DFT results

When the (001) surface of Cd2P3I (C2/c) (3.7 Å film) is calculated with DFT (PBEsol), the ionization potential is 4.9 eV. When the (100) surface plane of Ag2PdSn (Pmmn) (7.0 Å thick film) is calculated with DFT (PBEsol), the surface energy is 1.0 J/m². We ran DFT (PBEsol) on the neutral v_O defect (site 2 of 8) in Mg2GaAl3O8 (Cm) (calculated in a cell of 28 atoms) and found that its calculated widest gap near the Fermi level is 2.084 eV and its calculated gap between filled and empty levels is 0.900 eV. We ran MACE-MPA-0 (machine-learned potential) on the P_Si defect (site 2 of 2) in 4H-SiC (biaxial ε∥ = +1.2% on (0001), doping level 1/16) and found that its substitution energy is 1.3 eV. We ran vdW-DF-C09 on the (001) surface plane of Mg2ZnO3 (C2/m) (17.0 Å thick film) and found that its ionization potential is 5.5 eV. We ran DFT (PBE) on the (100) surface plane of In2AlNSb2 (I-4m2) (4.1 Å thick film) and found that its work function is 4.2 eV. When the (100) surface plane of MoPtNi (Imm2) (5.4 Å thick film) is calculated with r2SCAN meta-GGA, the work function is 4.8 eV. When a sheet of InTe (P63/mmc) (2-layer) is calculated with HSE06@PBE, the electron affinity is 3.9 eV. When Si3C5 (P-43m) is calculated with DFT (PBE), the lattice constant a is 4.207 Å. When WMo3S8 (P-6m2) is calculated with rVV10 (remark: doubtful: it includes the strain energy of another functional's geometry), the energy of formation is -0.9 eV per atom. We ran HSE06@PBE on the (010) surface plane of Ta2O5 (Pmmn) (6.5 Å thick film) and found that its electron affinity is 3.0 eV. As measured, Ta2O5 (phase not stated) has an electron affinity of 3.3 eV. When the (110) surface of ZrTiSi4 (F222) (4.2 Å film) is calculated with DFT (PBEsol), the surface energy is 2.0 J/m². We ran DFT (PBEsol) on the Se_S defect (site 2 of 2) in 4H-ZnS (1-in-16 replacement) and found that its lattice constant a is 3.798 Å, its lattice constant c is 12.43 Å, its mean distance from the doped site to its 4 nearest neighbours is 2.406 Å and its change in volume per atom is 0.792 %. When the (010) surface plane of baddeleyite (ZrO2) (5.2 Å thick film) is calculated with HSE06@PBE, the calculated band gap is 3.7 eV. Measurements on bulk ZrO2 (P21/c) find a band gap of 5.5 eV. When the (110) surface plane of chalcopyrite CuInS2 (I-42d) (7.8 Å thick film) is calculated with DFT (PBE) (remark: doubtful: it includes the strain energy of another functional's geometry), the surface energy is 0.5 J/m². When the (11-20) surface of ScGa3C3 (P-6m2) (6.9 Å film) is calculated with DFT (PBEsol), the calculated smallest direct gap is 0.502 eV.